DFT-PBE predicts that Ni₂AlFe in P4/mmm (+3% [001] uniaxial strain) has a volume per atom of 11.8 Å^3/atom.

DFT-PBEsol predicts that Cd₃Hg₃SeTe₅ in Cm (under uniaxial strain of +2% in the [100] direction, other dimensions fixed) has a mean distance to the closest neighbouring atom of 2.777 Å, a min. Cd–1NN distance of 2.804 Å and a maximum first-shell bond length around cadmium of 2.855 Å.

DFT-PBE gives MgO in Fm-3m (+1.6% biaxial strain in the (111) plane, other dimensions held) an E_strain of 5.522 meV atom⁻¹ and an average of the two in-plane principal stresses (tension taken as positive) of 5.952 GPa.

DFT-PBEsol gives CoRuNi in P3m1 a heat of formation of 0.16 eV atom⁻¹.

DFT-PBEsol gives Zr₂PtNi in P4/mmm a heat of formation of -0.65 eV atom⁻¹.

rev-vdW-DF2 gives BiMnS3 in C2/m (+1.5% biaxial strain in the (010) plane) a maximum first-shell bond length around bismuth of 2.791 Å and an out-of-plane strain ε⊥ for the (010) orientation of -1.193 %.

SevenNet-0 (machine-learned potential) gives SbS2F in P42/mmc a lowest zone-center optical phonon frequency (negative if imaginary) of -303.6 cm-1.

DFT (LDA) gives MoReS₄ in P6̄m2 (at 1 GPa) an average DOS within approximately ±0.2 eV of the Fermi level of 0.532 states/eV per atom.

GW (G0W0 from PBE) gives Mg₃ZnO₄ in P4/mmm a computed direct band gap of 5.678 eV.

PET-OMAD-S (machine-learned potential) predicts that AlGa3P4 in P-43m (+3% biaxial strain in the (001) plane) (remark: without LO-TO splitting) has a highest phonon wavenumber at q = 0 (without LO–TO splitting) of 405 cm-1.

GW (G0W0 from LDA) predicts that SrHfO₃ in Pm3̄m (constrained to the SrTiO₃ lattice) has a computed direct band gap of 6.160 eV. Measurements on SrHfO3 (Pnma) find a band gap of 6.1 eV (film, spectroscopic ellipsometry).

DFT-PBEsol predicts that Pt₅Rh₃ in I4/mmm (under biaxial strain of +0.5% in the (001) plane) has a volume per atom of 14.5 Å^3/atom.

DFT-HSE06 gives V2GeO4F2 in Pnma (+1% biaxial strain in the (100) plane) a computed bandgap of 3.12 eV.

DFT-PBEsol predicts that HfSi₅N₈ in R3̄m has a CBM effective mass of 0.45 m₀.

DFT-PBE predicts that Cu2AuAg in Pmm2 has a volume per atom of 15.2 Å^3/atom.

DFT-r2SCAN gives Sc₂InGaO₆ in R3 (-1.5% [11̄00] uniaxial strain) a static εr of 16.1.

DFT-r2SCAN gives Co₂HfSi₂ in I4/mmm (+2.4% [001] uniaxial strain) an average DOS within approximately ±0.2 eV of the Fermi level of 0.401 states/eV per atom.

DFT-PBEsol gives LaYO₃ in P3m1 (at 5 GPa) an a of 3.753 Å, a c of 5.781 Å, a ρ of 6.494 g/cc, a mean distance to the closest neighbouring atom of 2.288 Å, a min. La–1NN distance of 2.303 Å and a maximum first-shell bond length around lanthanum of 2.557 Å.

DFT (LDA) predicts that In₃GaSe₂S₂ in P3m1 (-3.6% (0001) biaxial strain, out-of-plane dimension fixed) has a hole conductivity effective mass (directional harmonic mean) of 0.363 m₀.

DFT-PBE predicts that InGaN₂ in R3̄m (remark: doubtful) has a hole conductivity effective mass (directional harmonic mean) of 0.620 m₀.

r2SCAN+D3(BJ) gives Na₃V₆N₁₁ in P4bm (+3.6% (100) biaxial strain, out-of-plane dimension fixed) a hole conductivity effective mass (directional harmonic mean) of 1.872 m₀.

DFT-PBEsol gives a two-dimensional crystal of In₂TeSe (remark: doubtful) an ionisation energy of 5.62 eV.

DFT-PBE predicts that MnFeNi₆ in P4/mmm (+1.5% (100) biaxial strain, out-of-plane dimension fixed) (remark: doubtful) has an average of the two in-plane principal stresses (tension taken as positive) of 5.759 GPa.

DFT-PBE predicts that Pt₄Ni₄GeSi₇ in Pm (under biaxial strain of -2.4% in the (001) plane) has a maximum first-shell bond length around germanium of 2.681 Å and an out-of-plane strain ε⊥ for the (001) orientation of 1.928 %.